monoclinic TiS₃ (#11) was studied in B3LYP (remark: it relaxed far from the starting structure), where its average volume per atom equals 27.3 Å³/atom. In experiments on TiS3 (P21/m), the volume is 18.12 Å³/atom (293 K, diffraction). C15 LaRh₂ was studied in PET-MAD (a learned potential that was trained on r²SCAN), at its own relaxed structure and not DFT's, where its average volume per atom equals 18.8 Å³/atom. In experiments on LaRh2 (Fd-3m), the volume is 18.63 Å³/atom (diffraction). monoclinic Na₂Ti₆O₁₃ (#12) was studied in r²SCAN+D3, where its average volume per atom equals 12.1 Å³/atom. Measurements on Na2Ti6O13 (C2/m) find a volume of 12.20 Å³/atom (diffraction). orthorhombic Cs₂HgSn₃Se₈ (#19) was studied in HSE06 hybrid DFT, where its average volume per atom equals 37.1 Å³/atom. Measurements on Cs2HgSn3Se8 (P212121) find a volume of 33.20 Å³/atom (293 K, diffraction). Within rev-vdW-DF2, monoclinic ZnB₁₂O₁₄(OH)₁₀ (#14) is found to have an average volume per atom of 8.9 Å³/atom. In experiments on it, the volume is 8.94 Å³/atom (296 K, diffraction). Tl2S (R3) was studied in DFT (PBEsol), where its average volume per atom equals 28.3 Å³/atom. In the lab, it shows a volume of 28.71 Å³/atom (diffraction). Cs2CdGe3S8 (P212121) was studied in PBE0, where its average volume per atom equals 31.4 Å³/atom. In experiments on Cs2CdGe3S8 (P212121), the volume is 28.32 Å³/atom (293 K, diffraction). Within rev-vdW-DF2, Th3P4-type La₃S₄ is found to have an average volume per atom of 23.4 Å³/atom. As measured, La3S4 (I-43d) has a volume of 23.52 Å³/atom (diffraction). Within r2SCAN meta-GGA, scheelite-type LiGdF₄ is found to have an average volume per atom of 12.4 Å³/atom. Within HSE06+D3, rock-salt ZrN (Fm-3m) is found to have an average volume per atom of 11.5 Å³/atom. Measurements on it find a volume of 11.99 Å³/atom (diffraction). Bi3O4Cl (C2/c) was studied in r2SCAN meta-GGA, where its average volume per atom equals 19.1 Å³/atom. In the lab, Bi3O4Cl (C2/c) shows a volume of 18.66 Å³/atom (293 K, diffraction). rhombohedral B4C (R-3m) was studied in r2SCAN meta-GGA, where its average volume per atom equals 7.4 Å³/atom. Within RPBE, monoclinic CsBiGeS₄ (#14) is found to have an average volume per atom of 35.2 Å³/atom. Experiment gives it a volume of 28.72 Å³/atom (153 K, diffraction). Rb3Sb2Br9 (P-3m1) was studied in vdW-DF-cx, where its average volume per atom equals 36.0 Å³/atom. In experiments on it, the volume is 37.89 Å³/atom (diffraction). monoclinic InCl₃ (#12) was studied in MS2, where its average volume per atom equals 28.9 Å³/atom. clinopyroxene LiCrGe₂O₆ (#14) was studied in optB88-vdW, where its average volume per atom equals 11.0 Å³/atom. In experiments on LiCrGe2O6 (P21/c), the volume is 10.79 Å³/atom (295 K, diffraction).